formula & space group & method & volume [Å³ per atom] & expt. \\
\hline
Ni4Ta3 & No. 139 & r²SCAN & 13.7 & - \\
GaZn3Rh2Ca2 & No. 8 & r²SCAN & 18.7 & - \\
Cs4HTeCl & No. 107 & r²SCAN+rVV10 & 42.8 & - \\
Na4HgSe3 & Cc & r²SCAN+rVV10 & 27.9 & - \\
Ag7Pd2Ca3 & No. 166 & r²SCAN & 20.5 & - \\
AlAg4F7 & No. 12 & r²SCAN & 13.9 & - \\
PdNiIO6 & No. 102 & r²SCAN & 11.0 & - \\
NiTa4P & No. 124 & r²SCAN & 15.4 & - \\
Rb2PaOCl5 & I4mm & r²SCAN+rVV10 & 29.1 & - \\
CdBiAgF6 & No. 174 & r²SCAN & 13.1 & - \\
CrCdRb2Cl6 & No. 139 & r²SCAN+U+rVV10 & 26.4 & - \\
Bi3La7N2 & No. 139 & r²SCAN+rVV10 & 28.6 & - \\
OsNiAc2O8 & No. 2 & r²SCAN+U & 14.0 & - \\
FeK2IO6 & No. 225 & r²SCAN & 12.1 & - \\
C24H46Cl2P2Pt & P-1 & r²SCAN+rVV10 & 8.3 & - \\
CuHf2F11 & C2/c & r²SCAN & 13.0 & - \\
ZnCaSi3O8 & No. 2 & r²SCAN & 13.0 & volume 12.99 Å³/atom (293 K, diffraction) \\
In5Au2Sc4 & No. 10 & r²SCAN & 21.9 & - \\
GaBiO3 & No. 14 & r²SCAN & 14.3 & - \\
Au4MgY3 & No. 166 & r²SCAN & 21.9 & - \\
C13H14N2O & No. 2 & r²SCAN+rVV10 & 8.7 & - \\
Zr2MnNa5F15 & No. 63 & r²SCAN+U & 13.0 & volume 13.16 Å³/atom (292 K, diffraction) \\
ZnCaSr2 & No. 123 & r²SCAN & 38.9 & - \\
Ta3RuSe8 & No. 44 & r²SCAN+rVV10 & 21.6 & - \\